Calculated properties

Sc2Se2Te [Immm, #71], +1% biaxial strain in the (100) plane by PET-OMat-S (machine-learned potential) => V/N 27.6 Å^3/atom
Ti6Hf3CN2 [C2/m, #12] by AM05 => V/N 14.7 Å^3/atom
InGa3As3N [Pm], +2.4% uniaxial strain along [001] by DFT (PBEsol) => V/N 20.8 Å^3/atom
Ba2H2O2ClBr [P3m1, #156] by HSE06 hybrid DFT => V/N 23.1 Å^3/atom
CuSi2P3 [Imm2, #44], at 6 GPa by r2SCAN meta-GGA => V/N 16.9 Å^3/atom
YPd2Al3 [P6/mmm], -1.5% biaxial strain in the (10-10) plane by DFT (PBEsol) => V/N 16.9 Å^3/atom
CaSrBa2S4 [P2/m, #10] by MS-B86bl => V/N 29.9 Å^3/atom
Sr2CAs2ClBr [Cm, #8], -0.5% uniaxial strain along [010] by SevenNet-0+D3(BJ) (machine-learned potential) (remark: doubtful: it relaxed to a cell whose proportions differ from the given one's by over 8%) => V/N 26.8 Å^3/atom
YRhTe [F-43m], -1.6% biaxial strain in the (111) plane by TM => V/N 22.1 Å^3/atom
Ga2PbTe4 [Cccm, #66] by HSE06 hybrid DFT => V/N 32.4 Å^3/atom
Al5Cu3 [P2/m, #10] by HSE06 hybrid DFT => V/N 14.4 Å^3/atom
RhPtLa2P2 [P-6m2, #187] by r2SCAN meta-GGA => V/N 20.9 Å^3/atom
RhRu2 [R32, #155] by rMS-RPBEl => V/N 13.5 Å^3/atom
SnGeSi4 [P3m1], at 2 GPa by PET-OMat-S (machine-learned potential) => V/N 22.6 Å^3/atom
Cr3Si-type PtV3, +1.6% biaxial strain in the (001) plane by r2SCAN meta-GGA => V/N 14.0 Å^3/atom [experiment: unstrained PtV3 (Pm-3n): volume 13.89 Å³/atom (diffraction)]
PdTiGe [P-62m, #189] by r2SCAN-L => V/N 15.8 Å^3/atom [experiment: volume 15.52 Å³/atom (293 K, diffraction)]